## Sc4CuTe [P21/m], P substituting for Te, 12.5% P
HSE06 results
density of states within about 0.4 eV of the Fermi energy: 0.681 states/eV per atom

## Ca6S5 [C2/m], neutral S vacancy (site 2 of 3), 33-atom cell
r2SCAN results
average nearest-neighbor outward relaxation at the defect site: -0.013 angstrom
maximum atomic displacement in the host lattice: 0.020 angstrom

## Ag2CdO4 [I41/a]
r2SCAN results
remark: doubtful
harmonic mean of the directional hole effective masses: 1.999 mₑ

## YAl2InN4 [C2/m]
PBEsol results
effective mass of electrons: 0.49 mₑ

## Pt2PdGe [Fmmm], Ag substituting for Pt (13-fold site), 1 in 16
HISS results
density of states within about 0.4 eV of the Fermi energy: 0.196 states/eV per atom

## Ba2WO5 [Pnma]
M05-2X results
calculated widest band gap in the vicinity of the Fermi level: 7.598 eV
calculated HOMO-LUMO energy gap ΔEHL: 7.598 eV
expt.: band gap = 3.9 eV (powder, UV-vis diffuse reflectance)

## Sc4Ag2CuAl [R-3m], neutral Cu-on-Al antisite, 32-atom cell, chemical potentials of the pure elements
WC results
remark: doubtful: it includes the strain energy of another functional's geometry
defect formation energy: 0.76 eV

## Na3TeH [P63/mmc], P dopant on a Te site, 1 out of 6
RS-DDH results
remark: doubtful: the run may have ended in a false, metastable or unconverged electronic or spin state
calculated widest band gap in the vicinity of the Fermi level: 2.265 eV
calculated HOMO-LUMO energy gap ΔEHL: 0.000 eV

## Mg2La3Au3Sn [Amm2], (010) surface, 19.6 Å film
vdW-DF-cx results
remark: doubtful: it includes the strain energy of another functional's geometry
surface energy σ: 1.46 J/m²

## RhPt2Zn3 [P4/mmm]
HSE06 results
remark: doubtful: it includes the strain energy of another functional's geometry
E_f: -0.68 eV per atom

## Hg2ZnSeTe2(010) surface [Cm], 4.4 Å slab
PBEsol+D3 results
calculated smallest direct gap: 1.926 eV

## Ga6Al2N7P [P3m1]
r2SCAN results
density of states within about 0.4 eV of the Fermi energy: 0.047 states/eV per atom